At the r²SCAN level, Y3CuO in Cmcm (remark: the magnetic order is undecided) shows a maximum local magnetic moment of 0.07 Bohr magnetons, a net magnetization of 0.06 T and a magnitude of the spin polarisation of the Fermi-level density of states of 30 %. At the r²SCAN level, Ti4Co3Ni9 in P-6m2 shows a maximum local magnetic moment of 1.17 Bohr magnetons, a net magnetization of 0.17 T, a magnitude of the spin polarisation of the Fermi-level density of states of 68 % and an E(lowest non-FM order) − E(FM) of 8 meV per magnetic atom. According to r²SCAN, V8Ga in I4/mmm has a maximum local magnetic moment of 0.80 Bohr magnetons, a net magnetization of 0.00 T, a magnitude of the spin polarisation of the Fermi-level density of states of 0.00 % and an E(lowest non-FM order) − E(FM) of -11 meV per magnetic atom. According to r²SCAN, In7OsV8O32 in C2/m (remark: the magnetic order is undecided) has a maximum local magnetic moment of 0.51 Bohr magnetons, a net magnetization of 0.02 T and an E(lowest non-FM order) − E(FM) of 0.0 meV per magnetic atom. At the r²SCAN level, Ti4InC2 in Cmcm (remark: the magnetic order is undecided) shows a maximum local magnetic moment of 0.22 Bohr magnetons, a net magnetization of 0.00 T, a magnitude of the spin polarisation of the Fermi-level density of states of 0.00 % and an E(lowest non-FM order) − E(FM) of -2 meV per magnetic atom. According to r2SCAN+rVV10, gadolinium mononitride in Fm-3m has a maximum local magnetic moment of 6.92 Bohr magnetons, a net magnetization of 2.68 T, a magnitude of the spin polarisation of the Fermi-level density of states of 100 % and an E(lowest non-FM order) − E(FM) of 11 meV per magnetic atom. When GdN (Fm-3m) is measured, the saturation moment per atom is 3.3 μB (0 K). When GdN (Fm-3m) is measured, the ordered moment is 7 μB (film, 79.4 nm, for Gd, SQUID saturation magnetisation). According to r2SCAN+rVV10, Ag8Hg8FeSb7Se16 in P1 has a maximum local magnetic moment of 3.59 Bohr magnetons, a net magnetization of 0.00 T, a magnitude of the spin polarisation of the Fermi-level density of states of 0.00 % and an E(lowest non-FM order) − E(FM) of -11 meV per magnetic atom. According to B3LYP, GaSn15O32 in Fmmm (remark: the magnetic order is undecided) has a maximum local magnetic moment of 0.19 Bohr magnetons and a net magnetization of 0.02 T. According to r²SCAN, bcc iron has a maximum local magnetic moment of 2.81 Bohr magnetons, a net magnetization of 2.63 T, a magnitude of the spin polarisation of the Fermi-level density of states of 65 % and an E(lowest non-FM order) − E(FM) of 357 meV per magnetic atom. Measurements on it find an ordered moment of 2.2 μB (bcc, for Fe, 0 K, neutron diffraction) and a saturation magnetisation of 2.145 T (α, 293 K). According to r²SCAN, V36CrRh17C18 in P-6m2 has a maximum local magnetic moment of 2.76 Bohr magnetons, a net magnetization of 0.02 T, a magnitude of the spin polarisation of the Fermi-level density of states of 3 % and an E(lowest non-FM order) − E(FM) of 5 meV per magnetic atom. At the r²SCAN level, V2FeGe in P4_2/mmc shows a maximum local magnetic moment of 2.53 Bohr magnetons, a net magnetization of 0.36 T, a magnitude of the spin polarisation of the Fermi-level density of states of 23 % and an E(lowest non-FM order) − E(FM) of 30 meV per magnetic atom. According to r2SCAN+rVV10, Ba4As2I in R-3m (remark: the magnetic order is undecided) has a maximum local magnetic moment of 0.02 Bohr magnetons, a net magnetization of 0.02 T and a magnitude of the spin polarisation of the Fermi-level density of states of 1 %.